DFT results

With GGA-PBE, we obtain for AlLaO6Y2 (space group P3m1) a theoretical E_g^dir of 3.079 eV. Calculations on ScNbSi2 (space group Pmc21) with GGA-PBE yield a cell volume per atom of 16.4 Å³/atom. With DFT-LDA, we obtain for wurtzite ZnO (space group P63mc) (+2% uniaxial strain along [1-100]) a cell volume per atom of 11.4 Å³/atom. When unstrained ZnO (P63mc) is measured, the volume is 11.90 Å³/atom (298 K, diffraction). Calculations on Eu3Li2Ni6 (space group Im-3m) with PBE+U yield a maximum local spin moment of 6.800 μB. Calculations on Hf2TaTiO8 (space group Pmm2) with HSE06 hybrid DFT yield a magnetic moment of 0.08 μ_B/atom. Calculations on Cu2FeSn (space group Amm2) with GGA-PBE yield a maximum first-shell bond length around copper of 2.979 Å. With r2SCAN meta-GGA, we obtain for GeNiRuSi (space group Pmn21) (-3% uniaxial deformation along [100]) a theoretical electronic band gap of 0.00 eV. Calculations on ZnCl2 (space group R-3m) (at 1.5 GPa) with PBE+D3(BJ) yield a cell volume per atom of 20.1 Å³/atom. When ZnCl2 (P21/c) at ambient pressure is measured, the volume is 25.33 Å³/atom (diffraction). Calculations on O9SeW2 (space group Cmmm) with GGA-PBE yield an enthalpy of formation of -1.42 eV atom⁻¹. With GGA-PBE, we obtain for HfMo2N3 (space group C2/m) a cell volume per atom of 10.7 Å³/atom. With DFT-LDA, we obtain for BiTe4V (space group P-6m2) a magnetic moment of 0.13 μ_B/atom. With HSE06@PBE, we obtain for K5AuPSb (space group P63mc) (on the lattice of K5AuPAs) a theoretical E_g^dir of 1.696 eV. With GGA-PBEsol, we obtain for O8SnTi2Zr (space group Pmm2) a theoretical E_g^dir of 2.336 eV. Calculations on Na2H (space group P-3m1) with r2SCAN meta-GGA yield a density of states N(E) averaged over approximately E_F ± 0.2 eV of 0.167 states/eV per atom and a mean Fermi speed of 8.023 10⁵ m/s. Calculations on Ga2SeS (space group P63mc) (+0.75% biaxial strain in the (0001) plane) with revPBE+D3 yield a direction-averaged hole mass m_h (harmonic mean) of 0.304 mₑ, a strain energy per atom of 0.839 meV per atom and an average in-plane stress (σ_xx + σ_yy)/2 (tensile > 0) of 0.858 GPa. Calculations on ordered Hf0.25Zr0.75O2 (space group Amm2) (biaxial ε_∥ = -1.5%, (010) plane) with GGA-PBEsol yield a strain energy per atom of 5.244 meV per atom and an average in-plane stress (σ_xx + σ_yy)/2 (tensile > 0) of -4.882 GPa. Calculations on VSTe (space group P3m1) with HSE06 hybrid DFT yield a magnetic moment of 0.47 μ_B/atom. Calculations on AgBrClNa (space group R3m) with PBE+D3 (remark: doubtful: it includes the strain energy of another functional's geometry) yield an enthalpy of formation of -1.16 eV atom⁻¹. With DFT-LDA, we obtain for ordered Mg0.75Zn0.25O (space group Pm-3m) (biaxial ε_∥ = -1%, (001) plane) a theoretical E_g^dir of 3.164 eV. Calculations on CuGaO4Si (space group Cc) with optB88-vdW yield a direction-averaged hole mass m_h (harmonic mean) of 3.465 mₑ. Calculations on CCrMoN (space group P3m1) with PBE+rVV10L yield a total DOS at the Fermi energy of 0.733 states/eV per atom, a mean Fermi speed of 2.195 10⁵ m/s, a near-E_F spin polarization of 47.71 % and a maximum local spin moment of 1.016 μB. Calculations on ordered Mg0.5Zn0.5Li3 (space group P4/mmm) with PET-OMAD-S (machine-learned potential) yield an elastic stiffness constant C44 of 17.67 GPa, a ν_VRH of 0.327, a polycrystalline longitudinal sound velocity of 4.550 km/s, a transverse elastic wave velocity in the polycrystal of 2.306 km/s and an elastic-constant Debye temperature T_D of 294.6 K. With MACE-MPA-0 (machine-learned potential), we obtain for ordered AlP0.5As0.25Sb0.25 (space group P-42m) (-3.6% uniaxial deformation along [110]) (remark: without LO-TO splitting) a highest phonon wavenumber at q = 0 (without LO–TO splitting) of 389 1/cm. Calculations on B1 lead sulfide (rock-salt (B1) input geometry) with GW (G₀W₀@PBE) yield a theoretical E_g^dir of 0.621 eV. In the lab, it shows a smallest direct gap of 0.41 eV (rocksalt, 300 K).